First-principles data

Q: What does DFT-PBEsol give for TaCu2 (space group I4/mmm)?
A: The formation energy is 0.09 eV per atom.

Q: What does DFT (LDA) give for Hg4SSeTe2 (space group I-42m)?
A: The formation energy is -0.17 eV per atom.

Q: What does DFT (r2SCAN) give for PtCd2In (space group P4/mmm)?
A: The formation energy is -0.19 eV per atom.

Q: What does DFT (r2SCAN) give for Sr2Zn3Ge (space group R-3m)?
A: The formation energy is -0.27 eV per atom.

Task: estimate the hybrid DFT (HSE06) result for ScCuZn2 (space group #225) (remark: doubtful: it includes the strain energy of another functional's geometry).
Answer: formation energy -0.25 eV per atom

Q: What does DFT-PBEsol give for TaW2MoN4 (space group #25)?
A: The formation energy is -0.60 eV per atom.

Q: What does DFT (LDA) give for InAlPAs (space group #156)?
A: The formation energy is -0.34 eV per atom.

Q: What does PET-OMAD-S (machine-learned potential) give for NbAl7 (space group #10)?
A: The formation energy is -0.11 eV per atom.

Task: estimate the DFT (r2SCAN) result for TaNi2Al (space group #123).
Answer: formation energy -0.43 eV per atom

Q: What does RPA@r2SCAN give for hR24-tungsten triboride?
A: The formation energy is -0.28 eV per atom.

Task: estimate the DFT (r2SCAN) result for Mg2HgTe3 (space group #9).
Answer: formation energy -0.76 eV per atom

Q: What does DFT-PBEsol give for TaTi3C2 (space group #6)?
A: The formation energy is -0.68 eV per atom.

Task: estimate the DFT-PBEsol result for Hf2V3Rh (space group #166).
Answer: formation energy -0.35 eV per atom

Task: estimate the DFT-PBEsol result for Ag2ZnSiS2Se2 (space group #5).
Answer: formation energy -0.40 eV per atom

Task: estimate the DFT-PBEsol result for CaC2N2SeS (space group #2) (remark: doubtful: it relaxed to a cell whose proportions differ from the given one's by over 8%).
Answer: formation energy -0.33 eV per atom

Q: What does DFT (r2SCAN) give for In3N2P (space group I-4m2)?
A: The formation energy is -0.06 eV per atom.

Task: estimate the RPA@r2SCAN result for H4SnN2F2 (space group #12).
Answer: formation energy -0.98 eV per atom

Task: estimate the PET-MAD-S 1.6 (machine-learned potential) result for SrMg2P2 (space group #164).
Answer: formation energy -1.16 eV per atom

Q: What does AM05 give for HfScRh2Cu2Si4 (space group #21)?
A: The formation energy is -0.74 eV per atom.

Q: What does r2SCAN+D3(BJ)-ATM give for MgGeBi2 (space group #122)?
A: The formation energy is 0.06 eV per atom.

Q: What does rVV10 give for CaSnI4 (space group #12)?
A: The formation energy is -1.44 eV per atom.

Task: estimate the optB88-vdW result for half-Heusler TiIrAs (space group F-43m).
Answer: formation energy -0.77 eV per atom

Q: What does DFT (LDA) give for cubic dicalcium silicide?
A: The formation energy is -0.50 eV per atom.
When Ca2Si (Pnma) is measured, the formation enthalpy is -168 kJ/mol (powder, 298 K, Knudsen effusion mass spectrometry and microbalance).

Task: estimate the SevenNet-l3i5 (machine-learned potential) result for InAl5As3Bi3 (space group P3m1).
Answer: formation energy -0.12 eV per atom

Task: estimate the PET-OMat-S (machine-learned potential) result for MgAu2Sn (space group #225).
Answer: formation energy -0.34 eV per atom

Q: What does hybrid DFT (HSE06) give for Mg4SnZnO6 (space group #164)?
A: The formation energy is -2.17 eV per atom.

Task: estimate the MS1 result for Mo2GeSi3 (space group Amm2).
Answer: formation energy -0.30 eV per atom

Q: What does AM05 give for La2NiGa (space group R3m)?
A: The formation energy is -0.40 eV per atom.

Task: estimate the optB86b-vdW result for SrMgGa2 (space group #160) (remark: doubtful: it includes the strain energy of another functional's geometry).
Answer: formation energy -0.26 eV per atom

Task: estimate the r2SCAN+SOC result for Au2Hg2Sc2TeS5 (space group #1).
Answer: formation energy -0.83 eV per atom

Q: What does DFT (LDA) give for Y6Cr2InN3 (space group #12) (remark: not the ground state; doubtful: it includes the strain energy of another functional's geometry)?
A: The formation energy is -0.87 eV per atom.

Q: What does MS1 give for Nb7Pt (space group #139)?
A: The formation energy is -0.23 eV per atom.